At the PBEsol level, ordered TiPtSi₀.₅Ge₀.₅ in P4̄m2 (-2.4% uniaxial strain along [100]) shows a lowest optical phonon at the zone centre (negative if imaginary) of 112.2 cm⁻¹.
At the SevenNet-l3i5+D3(BJ) (machine-learned potential) level, Na3HfF8 in Cmcm shows a lowest optical phonon at the zone centre (negative if imaginary) of 25.62 cm⁻¹.
At the PET-MAD-S 1.6 (machine-learned potential) level, TiWO5 in Pm shows a lowest optical phonon at the zone centre (negative if imaginary) of -287.4 cm⁻¹.
Experimentally, Ga0.5Al0.5N (alloy, P63mc) has an electronic permittivity of 4.4 (film, in the basal plane, infrared ellipsometry). According to PBEsol, ordered Ga₀.₅Al₀.₅N in P3m1 (+3% biaxial strain in the (0001) plane, other dimensions held) has a lowest optical phonon at the zone centre (negative if imaginary) of 86.44 cm⁻¹, a mean electronic relative permittivity of 5.396, a long-wavelength refractive index (mean over directions) of 2.323 and a birefringence (extraordinary less ordinary index) of 0.013.
According to r²SCAN, MoAl₃ in I4/mmm has a lowest optical phonon at the zone centre (negative if imaginary) of 204.0 cm⁻¹.
According to GFN1-xTB (tight binding), Ga2PAs in P-4m2 has a lowest optical phonon at the zone centre (negative if imaginary) of 59.41 cm⁻¹.
At the PET-MAD-S 1.6 (machine-learned potential) level, GeSb₂Se₂Te₂ in I4̄m2 shows a lowest optical phonon at the zone centre (negative if imaginary) of -120.4 cm⁻¹.
According to LDA, ordered Si₀.₅Sn₀.₅ in Pmma (-1% uniaxial strain along [010]) (remark: doubtful: the k-mesh, or the interpolation on it, may be too coarse) has a lowest optical phonon at the zone centre (negative if imaginary) of -55.64 cm⁻¹.
According to MACE-MPA-0 (machine-learned potential), MnFePd2 in Pmmm (remark: not the ground state) has a lowest optical phonon at the zone centre (negative if imaginary) of 107.8 cm⁻¹.
According to PBE, Co₄NiSi₁₀ in C2/m has a lowest optical phonon at the zone centre (negative if imaginary) of 124.3 cm⁻¹.
At the PBE level, HfZr2SiO8 in Pmm2 shows a lowest optical phonon at the zone centre (negative if imaginary) of -235.3 cm⁻¹.
According to MACE-MPA-0 (machine-learned potential), ScAlBN₃ in P3m1 has a lowest optical phonon at the zone centre (negative if imaginary) of -114.8 cm⁻¹.
At the RPBE level, TlInI₂ in P4/mmm shows a lowest optical phonon at the zone centre (negative if imaginary) of -33.88 cm⁻¹.
At the MACE-MPA-0 (machine-learned potential) level, Hf3Si3N8 in P-6 shows a lowest optical phonon at the zone centre (negative if imaginary) of -151.3 cm⁻¹.
At the PET-MAD-S 1.6 (machine-learned potential) level, ordered Mg₀.₅Zn₀.₅Se in P3m1 (-0.8% biaxial strain in the (0001) plane) shows a lowest optical phonon at the zone centre (negative if imaginary) of 55.74 cm⁻¹.
When unstrained ZnSe (phase not stated) is measured, the electronic permittivity is 5.9 (optical dielectric constant). At the PBE+D3(BJ) level, zinc monoselenide in P4/nmm (+1.5% biaxial strain in the (001) plane) shows a lowest optical phonon at the zone centre (negative if imaginary) of 77.38 cm⁻¹ and a mean electronic relative permittivity of 7.855.